[HSE06] TiNi2 (No. 63): mean atomic volume = 12 A^3/atom
[vdW-DF-cx] NbRhSi (No. 216): mean atomic volume = 17 A^3/atom; vs measured: NbRhSi (Pnma): volume 14.48 Å³/atom (diffraction)
[HSE06] CsZn4BiAs2 (P4/mmm), -1% uniaxial strain along [001]: mean atomic volume = 26 A^3/atom
[PBEsol] TiSe2 (titanium diselenide) (No. 60), biaxially strained by -0.8% in the (001) plane: mean atomic volume = 21 A^3/atom; vs measured: unstrained TiSe2 (P-3m1): volume 21.80 Å³/atom (diffraction)
[r2SCAN] CdTlAs3O6 (No. 146): mean atomic volume = 20 A^3/atom
[PBEsol] Ti3VC2Sb2 (P3m1): mean atomic volume = 14 A^3/atom
[r2SCAN] PtAg3 (No. 221), +2% [001] uniaxial strain: mean atomic volume = 17 A^3/atom
[optB88-vdW] TiMoP2 (P-3m1): mean atomic volume = 15 A^3/atom
[PBEsol] AlCo6P4 (No. 187): mean atomic volume = 11 A^3/atom
[vdW-DF3-opt2] TiRu2RhAl2 (No. 65): mean atomic volume = 14 A^3/atom
[PET-MAD-S 1.6 (machine-learned potential)] ZrAuCu4 (No. 216): mean atomic volume = 14 A^3/atom
[r2SCAN] tetragonal Ru2Ge3: mean atomic volume = 15 A^3/atom; vs measured: volume 14.76 Å³/atom (diffraction)
[MS0] CdNi (No. 166): mean atomic volume = 15 A^3/atom; vs measured: CdNi (Fd-3m): volume 15.39 Å³/atom (diffraction)
[HSE03] BeCu2Cl4 (No. 121), at 4 GPa: mean atomic volume = 19 A^3/atom
[PBEsol] alpha-tin monosulfide, at 2 GPa: mean atomic volume = 22 A^3/atom; vs measured: SnS (Pnma) at ambient pressure: volume 24.19 Å³/atom (diffraction)
[r2SCAN] InGa2N2As (No. 44): mean atomic volume = 16 A^3/atom
[LDA] Hf2PbN (P63/mmc): mean atomic volume = 16 A^3/atom
[r2SCAN] orthorhombic platinum silicide: mean atomic volume = 15 A^3/atom; vs measured: volume 14.79 Å³/atom (diffraction)
[PET-MAD-S 1.6 (machine-learned potential)] PtAu5 (No. 12), at 12 GPa: mean atomic volume = 16 A^3/atom
[SevenNet-l3i5 (machine-learned potential)] Sc3TaO7 (No. 20): mean atomic volume = 12 A^3/atom
[PBEsol] MgTe (magnesium telluride) (No. 59): mean atomic volume = 36 A^3/atom; vs measured: MgTe (P63mc): volume 32.42 Å³/atom (diffraction)
[PBEsol] Ca6ZrSe2S6 (Fm-3m): mean atomic volume = 24 A^3/atom
[r2SCAN] Au5InSb (No. 123): mean atomic volume = 20 A^3/atom
[r2SCAN] Sr2TiAlO6 (No. 225): mean atomic volume = 11 A^3/atom
[HSE06] Zr2TaSiC4 (No. 156), biaxially strained by +3% in the (11-20) plane: mean atomic volume = 15 A^3/atom
[WC] Sr2CaS3 (No. 164): mean atomic volume = 25 A^3/atom
[MACE-MPA-0+D3(BJ) (machine-learned potential)] KGaO2 (potassium metagallate) (No. 33): mean atomic volume = 16 A^3/atom; vs measured: KGaO2 (Pbca): volume 15.07 Å³/atom (diffraction)
[PBEsol] GdAgO2 (No. 166): mean atomic volume = 17 A^3/atom
[optPBE-vdW] ordered Sc0.5Al0.5N (No. 141), biaxially strained by +1.5% in the (001) plane: mean atomic volume = 10 A^3/atom
[r2SCAN] CsErS2 (No. 166): mean atomic volume = 29 A^3/atom
[HSE06+D3(BJ)] TlGa3O4Cl4 (No. 42): mean atomic volume = 17 A^3/atom
[PET-OMat-S (machine-learned potential)] Cu2CrAlO4 (C2/m): mean atomic volume = 11 A^3/atom